Calculated properties

Compound	Symmetry	Case	Method	Result	measured
chalcopyrite CuInSe2	I-42d	(110) surface	r2SCAN+rVV10	semilocal ionisation energy 5.04 eV; semilocal electron affinity 4.88 eV	CuInSe2 (chalcopyrite, I-42d): electron affinity 4.48 eV; CuInSe2 (I-42d): ionisation energy 5.65 eV (single crystal, (011) face, photoelectron spectroscopy)
Hf₆NiBi₂(112̄1) slab	P6̄2m	no spin	r2SCAN	surface energy 1.58 J/m²	-